Computed values

With DFT-r2SCAN, we obtain for InGeSbO6 [P312] a formation energy of -1.74 eV per atom.
With OFR2, we obtain for VMn [Pm-3m] a volume of 11.5 Å³ per atom. Experimentally, it has a volume of 12.19 Å³/atom (diffraction).
Calculations on Y6O8(O2) [C2/m] with DFT-r2SCAN yield a density of 5.37 g/cm³, an energy above competing phases of 34 meV/atom and a cohesive energy of 6.92 eV/atom.
With r2SCAN+rVV10, we obtain for the Mo2MnB2 (201) surface [P4/mbm] a work function of 4.71 eV.